HgCdC4N4Se4 (I-4); AM05; calculated band gap 2.3 eV
Ru2VTa (P4/mmm); HSE12s (remark: without LO-TO splitting); maximum zone-center phonon frequency (no LO-TO splitting) 270 1/cm
PbSnHfBa3O9 (P3m1), on the lattice of Ba3HfTiSnO9; HSE; calculated minimum direct band gap 3.852 eV
ZnMgLa2N (P4/mmm), at 1.5 GPa; rMS-RPBEl; electronic density of states near the Fermi level (within about 0.2 eV) 0.718 states/eV per atom
tetragonal zircon VBiO4 (I41/amd), +0.75% biaxial strain in the (001) plane; vdW-DF-cx; E_strained − E_unstrained 0.913 meV per atom; average in-plane stress (σxx + σyy)/2 (tensile > 0) 1.300 GPa
NbTiSiC (P-6m2); DFT-LDA; volume per atom 13 A^3/atom
WTi2ZrC4 (R3m); GGA-PBEsol; electronic density of states near the Fermi level (within about 0.2 eV) 0.268 states/eV per atom; Hill-averaged shear modulus GH 201.6 GPa; Hill-averaged Young's modulus 489.8 GPa; elastic stiffness constant C11 550.4 GPa; elastic stiffness constant C12 136.6 GPa; elastic stiffness constant C13 171.1 GPa
Zr2YN3 (I4/mmm), +1% biaxial strain in the (001) plane, other dimensions held; GGA-PBEsol (remark: without LO-TO splitting); maximum zone-center phonon frequency (no LO-TO splitting) 509 1/cm
HgSiS (Pmn21); r²SCAN; volume per atom 24 A^3/atom
IrCe6O12 (R-3); SevenNet-0 (machine-learned potential); volume per atom 15 A^3/atom
InPbI2Br (Cm), on the lattice of InSnI2Br; r²SCAN; calculated band gap 1.9 eV
Al3Sc2La (P4/mmm); GGA-PBEsol; volume per atom 21 A^3/atom
GaBaSi (P-6m2), on the lattice of BaCuSi; r²SCAN; ρ(300 K) 77 μΩ·cm
WGe5C6 (C222); r²SCAN+SOC; volume per atom 12 A^3/atom
Li3Cs2H5 (C2/m); GGA-PBEsol; hole effective mass mh* harmonically averaged over directions 0.909 mₑ; Hill-averaged shear modulus GH 12.32 GPa; Hill-averaged Young's modulus 30.21 GPa; ν_VRH 0.226; longitudinal wave velocity of the polycrystalline aggregate 3.428 km s⁻¹
AuSeO3 (P21/m); HISS; calculated band gap 0.0 eV
ScCuS2 (R3m); r²SCAN; volume per atom 19 A^3/atom; vs experimental value: ScCuS2 (P3m1): volume = 18.40 Å³/atom (diffraction)
Pb4Br4ICl3 (Cm); rSCAN (remark: doubtful: it includes the strain energy of another functional's geometry); ΔEf -1.2 eV atom⁻¹
Ba3CaFe2O9 (P-3m1); r²SCAN; net magnetization 0.0 μB/atom
LiMgGaO3 (Imm2); GGA-PBEsol; Debye temperature from elastic wave velocities 758.6 K
CdAl2SeTe3 (P1), -1.5% uniaxial strain along [010]; r²SCAN; lowest Γ-point phonon frequency excluding acoustic modes (imaginary reported as negative) 53.74 1/cm; ε∞ (isotropic average) 6.704; long-wavelength refractive index n∞ averaged over polarisation directions 2.589
Al5P4As (Imm2), at 4 GPa; GGA-PBEsol (remark: without LO-TO splitting); maximum zone-center phonon frequency (no LO-TO splitting) 466 1/cm
AlInScN3 (P3m1), +1% biaxial strain in the (0001) plane; HSE; calculated band gap 2.9 eV
LuAl (Pm-3m); HSE; electronic density of states near the Fermi level (within about 0.2 eV) 0.332 states/eV per atom; Fermi velocity averaged over the Fermi surface 8.518 10⁵ m/s